formula & space group & case & functional & mean atomic volume [Å3/atom] & measured \\
\hline
Ta15Ru & Pm-3m & at a pressure of 2.5 GPa & PBEsol & 17 & - \\
ThCr2Si2-type BaRh2As2 & - & - & r2SCAN & 21 & - \\
CdSe & P42/mnm & +4.5% biaxial strain in the (100) plane & PET-OMat-S (machine-learned potential) & 32 & unstrained CdSe (P63mc): volume = 28.05 Å³/atom (diffraction) \\
I & I4/mmm & - & rVV10 & 40 & I (Cmce): volume = 41.15 Å³/atom (100 K, diffraction) \\
In2AlAs2Sb & P-3m1 & - & PBEsol & 23 & - \\
MoAu4 & I4/m & - & PBEsol & 17 & - \\
ordered Cd0.8Hg0.2Se & I-4 & - & r2SCAN & 29 & - \\
Mn5Fe4Ni & P4/mmm & - & optPBE-vdW & 11 & - \\
Pb4SrTe5 & R-3m & - & r2SCAN & 36 & - \\
In5NSb4 & Cmmm & - & r2SCAN & 26 & - \\
Li2MgSnSe4 & I-4 & - & PBEsol & 26 & - \\
Li2NiPbO4 & P2/m & - & PBEsol & 10 & - \\
C3S8 & P-1 & at a pressure of 1.5 GPa & LDA & 17 & C3S8 (P-1) at ambient pressure: volume = 20.98 Å³/atom (diffraction) \\
ordered Mg0.5Hg0.5Te & Pmn21 & +0.75% strain applied along the [010] axis & PBEsol & 34 & - \\
ZnRhSi2 & P4/nmm & - & PBEsol & 14 & - \\
CuH & P63mc & +1.2% biaxial strain in the (0001) plane & PBEsol & 8 & unstrained CuH (P63mc): volume = 8.36 Å³/atom (diffraction) \\
CH4N2Se & P4/nmm & at a pressure of 1 GPa & rev-vdW-DF2 & 11 & - \\
ZnMn2TiO6 & R3 & -1.5% equibiaxial strain in (0001) & HSE06 & 10 & - \\
Co5RuCu & I4mm & - & SevenNet-0 (machine-learned potential) & 12 & - \\
Mo2CrMn & Fm-3m & - & SCAN & 13 & - \\
W2Cu & P63/mmc & - & r2SCAN & 14 & - \\
PtPdSb4 & P4/mmm & - & PBEsol & 23 & - \\
BaAl2PbO6 & R-3 & - & PBEsol & 15 & - \\
21R-SiC & R3m & at a pressure of 6 GPa & PET-MAD-S 1.6 (machine-learned potential) & 10 & SiC (P3m1) at ambient pressure: volume = 10.33 Å³/atom (diffraction) \\